Calculated properties

* Y2CaSe4 in Fd-3m: PET-OMAD-S (machine-learned potential) volume 29.7 Å³/atom
* LaFe3Si2 in P6/mmm, -1.2% biaxial strain parallel to (0001): DFT-PBE net magnetic moment 0.00 μB/atom
* Ga2AlSb3 in P3m1: PBE+D3(BJ) calculated band gap 0.26 eV
* L11 PtPd in R-3m: DFT (LDA) (remark: doubtful) density of states within about 0.4 eV of the Fermi level 1.591 states/eV per atom
* rocksalt RbCl in Fm-3m: DFT-PBEsol calculated band gap 4.70 eV; vs expt.: band gap 8.35 eV (NaCl structure)
* KInOSe in Pmm2, +1.2% uniaxial strain along [100]: DFT (LDA) density of states within about 0.2 eV of the Fermi level 0.171 states/eV per atom, mean Fermi velocity 3.265 10⁵ m/s, energy relative to the unstrained cell 0.882 meV/atom, uniaxial stress, positive in tension 0.946 GPa
* wurtzite CdSe: DFT (r2SCAN) volume 28.8 Å³/atom; vs expt.: volume 28.05 Å³/atom (diffraction)
* Sc3AlN4 in Cmmm, +2% uniaxial strain along [001], other dimensions held: DFT-PBEsol energy relative to the unstrained cell 5.723 meV/atom, uniaxial stress, positive in tension 8.555 GPa
* BaVF7 in P2_1/m: PBE+U net magnetic moment 0.00 μB/atom
* W5Mo2N7 in P-6m2, +1.5% shear strain between [0001] and [11-20]: r2SCAN+rVV10 density of states within about 0.4 eV of the Fermi level 0.506 states/eV per atom
* PtPdTe2Se2 in Pm: DFT-PBE calculated band gap 0.00 eV
* ScInN2 in C2/m: DFT-PBEsol formation energy -0.92 eV/atom